Computed values

* tetragonal Fe$_{5}$Te$_{4}$ [P4mm, #99]: DFT (r2SCAN) E$_{f}$ -0.09 eV/atom
* Ag2HgSiO4 [Fmm2]: hybrid DFT (HSE06) magnetization M 0.00 Bohr magnetons per atom
* cubic Ga$_{2}$Zr$_{3}$LiN [Fd-3m, #227]: DFT (r2SCAN) bulk modulus B 121 GPa
* tetragonal Ir$_{4}$Ni$_{2}$Sr$_{2}$CsGe$_{2}$Si$_{2}$As$_{2}$ [I4/mmm, #139]: DFT (r2SCAN) bulk modulus B 72 GPa
* TlCu3Te3 [Cmcm]: DFT (r2SCAN) density 6.84 g/cm^3, ΔE vs. competing phases 31 meV/atom, electronic density of states at the Fermi level N(E$_{F}$) 0.36 per eV per atom
* monoclinic ZrHfInLiS$_{6}$ [C2, #5]: r2SCAN+rVV10 density 4.49 g/cm^3, ΔE vs. competing phases 41 meV/atom, energy of cohesion 5.03 eV/atom
* tetragonal strontium gallate [I-4, #82]: DFT (r2SCAN) atomic volume 15.0 Å3/atom [expt.: SrGa2O4 (P21/c): volume = 14.42 Å³/atom (diffraction)]
* triclinic TcNb$_{10}$Bi$_{4}$TeO$_{36}$ [P1, #1]: DFT (r2SCAN) atomic volume 12.9 Å3/atom